DFT results

r2SCAN+U run on manganese(III) fluoride (MnF3) [P21/c] finished: cell volume per atom = 13 A^3/atom [measured: MnF3 (C2/c): volume = 12.55 Å³/atom (diffraction)]
DFT-r2SCAN run on yttrium borate (YBO3) [Cmcm] finished: distance to the convex hull = 64 meV atom⁻¹, atomization energy per atom = 7.08 eV per atom, ρ = 4.01 g/cm^3
DFT-r2SCAN run on Mg6CuIn [I4/mmm] finished: small-sphere absorption in water over the 400–700 nm range = 6.4 μm²/μm³, small-sphere absorption in water over the 700–1350 nm range = 1.7 μm²/μm³
DFT-r2SCAN run on La2Zn3AlGe4 [P-4m2] finished: avg. Bader charge (La) = 1.52 e, avg. Bader charge (Zn) = 0.04 e, avg. Bader charge (Al) = 1.19 e, avg. Bader charge (Ge) = -1.09 e
DFT-r2SCAN run on Nb3GaN [Cmcm] finished: formation energy = -0.8 eV per atom
DFT-r2SCAN run on PdCu4Ag [Cmmm] finished: Pd 4d PDOS at E_F (states/eV/Pd atom) = 0.19, Cu 3d PDOS at E_F (states/eV/Cu atom) = 0.10, Ag 4d PDOS at E_F (states/eV/Ag atom) = 0.053
DFT-r2SCAN run on LaPd4Ga6 [P-6m2] finished: free-carrier plasma frequency = 4.91 eV, Fermi velocity v_F (rms) = 6.71 ×10⁵ m/s, figure of merit ρ_0λ = 14.7 ×10⁻¹⁶ Ω m², minimum plasma frequency = 4.12 eV, Drude plasma energy (maximum over directions) = 6.19 eV, resistivity × MFP along the best axis = 9.80 ×10⁻¹⁶ Ω m²
DFT-r2SCAN run on V6GaP [Pm-3] finished: small-sphere absorption in water over the 400–700 nm range = 10 μm²/μm³, small-sphere absorption in water over the 700–1350 nm range = 3.9 μm²/μm³
DFT-r2SCAN run on Sr3CaPa2N6 [C2/m] finished: ΔE(VB1–VB2) = 0.14 eV
r2SCAN+rVV10 run on Sm3Au3Bi4 [I-43d] finished: 11 component of the elastic stiffness tensor in Voigt notation = 130 GPa, 12 component of the elastic stiffness tensor in Voigt notation = 55.7 GPa, 44 component of the elastic stiffness tensor in Voigt notation = 42.9 GPa
r2SCAN+rVV10 run on Tl3GaBr6 [Cmc21] finished: occupation n_6s per Tl atom = 1.9, occupied Tl 6s band center relative to the valence band maximum = -3.32 eV, occupation n_6p per Tl atom = 0.8, occupation n_4s per Ga atom = 0.9, occupied Ga 4s band center relative to the valence band maximum = -7.83 eV, occupation n_4p per Ga atom = 1.6
r2SCAN shifted to the HSE06 gap run on K2N2SO5 [Pnma] finished: static index of refraction (electronic only) = 1.66, ε_∞ = 2.76, refractive index n (λ = 589 nm) = 1.69, birefringence Δn at long wavelengths = 0.201, Δn(589 nm) = 0.234, Abbe number = 28
DFT-r2SCAN run on K2Li2PuS4 [C2/m] finished: electron effective mass at 3° from the a axis = 10 m_0, b-axis electron effective mass = 33 m_0
r2SCAN+rVV10 run on C6H10O2S [Pnma] finished: effective electron mass in the a direction = 1.1 m_0, electron mass parallel to the c-axis = 4.0 m_0, b-axis electron effective mass = 5.2 m_0
DFT-r2SCAN run on Ba5TaN5 [Pbcm] finished: formation energy = -1.0 eV per atom
DFT-r2SCAN run on ScRhAu4 [C2/m] finished: average Bader volume per Sc atom = 10.0 Å3, average Bader volume per Rh atom = 16.8 Å3, average Bader volume per Au atom = 18.8 Å3
DFT-HSE06 run on Ca6Pb2NH [Fm-3m] finished: theoretical VBM–CBM gap = 1.0 eV
DFT-r2SCAN run on Ti3GaO [Cmcm] finished: reflectance at 450 nm = 49 %, reflectance at 550 nm = 52 %, reflectance at 633 nm = 52 %, reflectance at 650 nm = 52 %
r2SCAN+rVV10 run on La2NiCuBi4 [P-4m2] finished: ρλ along the worst axis = 60.2 ×10⁻¹⁶ Ω m²
r2SCAN+U run on Ba6Y2Co4O15 [P2/c] finished: magnetization M = 0.0 Bohr magnetons per atom
r2SCAN+U run on KU(BO3)2 [R-3] finished: spontaneous magnetization = 0.083 T
DFT-r2SCAN run on NiAsF [P21] finished: 46 component of the elastic stiffness tensor in Voigt notation = -3.9 GPa
DFT-r2SCAN run on ScTaAl2 [P4/mmm] (remark: metallic, and in good metals electrons carry most of the heat) finished: K/G = 1.52, longitudinal sound velocity = 5.80 km s⁻¹, transverse sound velocity = 3.43 km s⁻¹, Debye sound velocity v_D = 3.80 km s⁻¹, Debye temp. = 434 K, minimum lattice thermal conductivity = 1.0 W m⁻¹ K⁻¹
DFT-r2SCAN run on PaNpVO6 [P-31c] finished: spontaneous magnetization = 0.47 T